{"formula": "zinc silicon nitride", "sg": "R3m", "case": "uniaxially strained by -2.25% along [11-20], zero transverse strain", "xc": "DFT-PBEsol", "remark": "without LO-TO splitting", "highest phonon wavenumber at q = 0 (without LO–TO splitting) [cm-1]": 1018}
{"formula": "cubic PZO", "xc": "DFT-PBE", "electron effective mass [m₀]": 0.27}
{"formula": "zinc-blende ZnTe", "case": "biaxial ε_∥ = -1%, (001) plane", "xc": "DFT-PBE", "average volume per atom [Å³/atom]": 29.2, "experiment": "unstrained ZnTe (F-43m): volume 28.08 Å³/atom (diffraction)"}
{"formula": "NiIr", "sg": "R-3m", "xc": "DFT-PBE", "ΔE relative to the P4/mmm configuration [meV per atom]": -18.96}
{"formula": "β-lithium aluminide", "sg": "Fd-3m", "xc": "PBEsol+D3(BJ)", "lowest q = 0 optical phonon frequency ν_opt (minus sign if imaginary) [cm-1]": 291.9}
{"formula": "CSi9", "sg": "I-4", "xc": "GFN1-xTB (tight binding)", "remark": "without LO-TO splitting", "highest phonon wavenumber at q = 0 (without LO–TO splitting) [cm-1]": 522}
{"formula": "ordered LiCl0.8Br0.2", "sg": "I4/mmm", "case": "pressurized to 16 GPa", "xc": "DFT-PBEsol", "unit-cell edge length a [Å]": 3.329, "c [Å]": 23.48, "theoretical density [g/cm³]": 3.273, "average nearest-neighbor distance ⟨d_NN⟩ [Å]": 2.309, "shortest Li–neighbor distance in the first coordination shell [Å]": 2.285, "longest Li–neighbour distance in the first coordination sphere [Å]": 2.439}
{"formula": "rock-salt zirconium mononitride", "sg": "Fm-3m", "case": "biaxial ε_∥ = -1.5%, (001) plane", "xc": "DFT-PBEsol", "theoretical density [g/cm³]": 7.581, "average nearest-neighbor distance ⟨d_NN⟩ [Å]": 2.243, "shortest Zr–neighbor distance in the first coordination shell [Å]": 2.243, "longest Zr–neighbour distance in the first coordination sphere [Å]": 2.291, "lattice strain perpendicular to the (001) planes [%]": 0.594, "experiment": "unstrained ZrN (B1, Fm-3m): density 7.3 g/cm³ (X-ray)"}
{"formula": "HfRuP", "sg": "P-62m", "xc": "DFT-PBEsol", "ΔE_f [eV per atom]": -1.14}
{"formula": "rubidium manganese bromide", "sg": "P6_3/mmc", "case": "↑↓↑↓ spin stacking of (0001) planes", "xc": "DFT-PBE", "theoretical density [g/cm³]": 3.867, "average nearest-neighbor distance ⟨d_NN⟩ [Å]": 2.914, "experiment": "RbMnBr3 (CsNiCl3 type, P63/mmc): density 3.98 g/cm³ (298 K, pycnometry)"}
{"formula": "BaCuNiAs2", "sg": "I-4m2", "xc": "MACE-MPA-0 (machine-learned potential)", "ΔE_f [eV per atom]": -0.56}
{"formula": "Cd3Mn2Te5", "sg": "R-3m", "case": "spin polarisation off", "xc": "DFT-PBE", "remark": "doubtful: it includes the strain energy of another functional's geometry", "energy difference ΔE with respect to the ferromagnetically initialised state [meV per Mn atom]": 1579}
{"formula": "InGaSe3", "sg": "R32", "xc": "DFT-PBE", "remark": "doubtful", "DOS within ~0.2 eV of E_F [states/eV per atom]": 0.026}
{"formula": "Sc2Se2Te", "case": "freestanding sheet", "xc": "rSCAN", "conduction band minimum below the vacuum level [eV]": 4.67}
{"formula": "ZnGeN2", "sg": "P3m1", "xc": "RPBE", "remark": "doubtful: it includes the strain energy of another functional's geometry", "ΔE_f [eV per atom]": 0.13}
{"formula": "TaN", "sg": "P63mc", "xc": "DFT (LDA)", "average volume per atom [Å³/atom]": 12.5, "experiment": "TaN (P6/mmm): volume 11.28 Å³/atom (diffraction)"}
{"formula": "zinc-blende SiGe", "sg": "F-43m", "xc": "optB88-vdW", "ΔE_f [eV per atom]": 0.05}
{"formula": "defect chalcopyrite cadmium gallium selenide", "case": "biaxial ε_∥ = +4.5%, (001) plane", "xc": "DFT-r2SCAN", "unit-cell edge length a [Å]": 6.075, "c [Å]": 10.21, "theoretical density [g/cm³]": 5.003, "average nearest-neighbor distance ⟨d_NN⟩ [Å]": 2.462, "shortest Ga–neighbor distance in the first coordination shell [Å]": 2.420, "longest Ga–neighbour distance in the first coordination sphere [Å]": 2.434, "experiment": "unstrained CdGa2Se4 (defect chalcopyrite, I-4): a = 5.73, c = 10.7 Å (298 K), density 5.32 g/cm³"}
{"formula": "ordered HgS0.25Se0.75", "sg": "P3m1", "xc": "DFT-r2SCAN", "lowest q = 0 optical phonon frequency ν_opt (minus sign if imaginary) [cm-1]": 18.04}
{"formula": "ordered InGa0.5Al0.5O3", "sg": "P-6m2", "case": "biaxial ε_∥ = +1%, (11-20) plane", "xc": "DFT (LDA)", "average volume per atom [Å³/atom]": 11.2}
{"formula": "HfVO4", "sg": "R-3m", "xc": "SevenNet-0 (machine-learned potential)", "incompressibility [GPa]": 256}
{"formula": "Cd2AsF", "sg": "P-6m2", "xc": "DFT-PBE", "DOS within ~0.2 eV of E_F [states/eV per atom]": 0.126}
{"formula": "ordered ZnGe0.5Si0.5N2", "sg": "Pc", "case": "uniaxial strain ε = -1% along [001]", "xc": "DFT (LDA)", "electron effective mass [m₀]": 0.26}
{"formula": "anatase titania", "sg": "I4_1/amd", "xc": "DFT-PBE", "remark": "without LO-TO splitting", "highest phonon wavenumber at q = 0 (without LO–TO splitting) [cm-1]": 606, "experiment": "highest zone-centre phonon 639 cm⁻¹ (anatase, powder, Raman)"}